Compound	Space group	System	measured	Method	Volume [Å³ per atom]
Co5Cu	P-3m1	-	-	MACE-MPA-0 (machine-learned potential)	11.1
FeCo2Pt2	I4/mmm	-	-	PBE	13.1
WO3	Pm-3m	-	WO3 (P21/c): volume = 13.22 Å³/atom (diffraction)	PET-MAD-S 1.6 (machine-learned potential)	13.7
ordered MgSe0.75Te0.25	Cm	biaxial ε∥ = -3%, (001) plane	-	PET-MAD-S 1.6 (machine-learned potential)	27.3
MgHg2ZnSe4	C2	-	-	PBEsol	26.5
YInO3	R32	-	YInO3 (P63cm): volume = 13.86 Å³/atom (diffraction)	PBEsol	13.6
GaTaCl8	P2	-	-	PBE+D3(BJ)	27.6
ordered Ge0.125Si0.875C	R3m	biaxial ε∥ = +0.8%, (0001) plane	-	r2SCAN	10.7
thiospinel ZnCr2S4	-	-1% axial strain in the [001] direction	unstrained ZnCr2S4 (Fd-3m): volume = 17.72 Å³/atom (diffraction)	PBE	18.0
LuSi2NbO8	I-4m2	biaxial ε∥ = +1.5%, (001) plane	-	PBEsol	11.0
CaFeSi2O6 hedenbergite	-	biaxial ε∥ = -2%, (100) plane	unstrained CaFeSi2O6 (C2/c): volume = 11.25 Å³/atom (diffraction)	PET-OMat-S (machine-learned potential)	11.5
Hf4N3	I4/mmm	-	-	r²SCAN+D3(BJ)	13.1